When tetragonal silver metaborate (I-42d) is calculated with HSE (remark: doubtful), the directional harmonic mean hole mass ⟨1/m$_{h}$*⟩⁻¹ is 2.038 m_e.
We ran PBEsol+D3(BJ) on P (R-3m) (at 2 GPa) (remark: without LO-TO splitting) and found that its highest-frequency Γ mode without LO–TO splitting is 555 cm⁻¹. As measured, P (orthorhombic A17 black phosphorus, Cmce) at ambient pressure has a highest zone-centre phonon of 467 cm⁻¹ (Raman).
We ran r²SCAN on monoclinic Zr$_{2}$RuGe (P2$_{1}$/m) and found that its density of states within about 0.2 eV of the Fermi energy is 0.463 states/eV per atom.
When tetragonal La$_{2}$TiNbGe$_{2}$ (P-4m2) is calculated with AM05, the calculated VBM–CBM gap is 0.00 eV.
We ran DSH on monoclinic Na$_{6}$AsPS$_{8}$ (Pm) and found that its calculated VBM–CBM gap is 4.97 eV.
When orthorhombic ordered Mg$_{0.25}$Zn$_{0.75}$Te$_{0.5}$S$_{0.25}$Se$_{0.25}$ (Amm2) is calculated with DD-r2SCANH+SOC, the calculated VBM–CBM gap is 2.24 eV.
When rhombohedral cadmium diiodide (R-3m) is calculated with rVV10, the maximum zone-centre vibrational frequency of the computational cell is 129.3 cm⁻¹.
We ran BLYP on orthorhombic cadmium aluminum selenide (Cccm) and found that its calculated VBM–CBM gap is 0.00 eV. Experiment gives CdAl2Se4 (I-4) a band gap of 3.08 eV (13 K, optical energy gap).